Simulation summary

DFT (PBEsol) run on LaAgSbF (P4/nmm), -2% axial strain in the [001] direction finished: atomic volume = 20.4 A^3/atom
HSEsol run on MoNi3 (Pmmn), +0.8% biaxial strain parallel to (001) finished: atomic volume = 11.2 A^3/atom [experiment: unstrained MoNi3 (Pmmn): volume = 11.90 Å³/atom (diffraction)]
HISS run on HfPdCdAl (F-43m) finished: atomic volume = 17.6 A^3/atom
DFT (PBEsol) run on PbSnMgTe3 (Imm2), +1% biaxial strain parallel to (100) finished: atomic volume = 30.7 A^3/atom
HSE06+D3(BJ) run on C2H7N3O2 (P-1), at 2 GPa finished: atomic volume = 7.2 A^3/atom [experiment: C2H7N3O2 (P-1) at ambient pressure: volume = 7.98 Å³/atom (293 K, diffraction)]
MACE-MPA-0 (machine-learned potential) run on Gd2Co2B3C (P1) finished: atomic volume = 13.1 A^3/atom
r2SCAN meta-GGA run on CoIrSb2O8 (P-1), -0.75% biaxial strain parallel to (010) finished: atomic volume = 11.1 A^3/atom
r2SCAN meta-GGA run on MnFeCo2Ni6 (P21/m) finished: atomic volume = 11.0 A^3/atom
DFT (PBEsol) run on ordered Ba0.5Sr0.5HfO3 (P4/mmm) finished: atomic volume = 14.0 A^3/atom
PET-OMAD-S (machine-learned potential) run on Hf4Nb4Mo (I4/mmm), +1.2% axial strain in the [100] direction finished: atomic volume = 18.9 A^3/atom
vdW-DF run on HfReSe3Te (P3m1) finished: atomic volume = 26.7 A^3/atom
MACE-MPA-0 (machine-learned potential) run on Ta2NiAs (P21/m) finished: atomic volume = 15.2 A^3/atom
r2SCAN meta-GGA run on Ta6Al7 (R-3m), -3% axial strain in the [11-20] direction finished: atomic volume = 15.8 A^3/atom
DFT (PBEsol) run on Hf2Ir2Zn (P4/mbm) finished: atomic volume = 17.6 A^3/atom
DFT (PBEsol) run on NbCo3NiAg (R3m), at 4 GPa finished: atomic volume = 12.0 A^3/atom
DFT (PBEsol) run on tetragonal TiRh, -1% biaxial strain parallel to (001) finished: atomic volume = 14.3 A^3/atom [experiment: unstrained TiRh (P4/mmm): volume = 14.60 Å³/atom (diffraction)]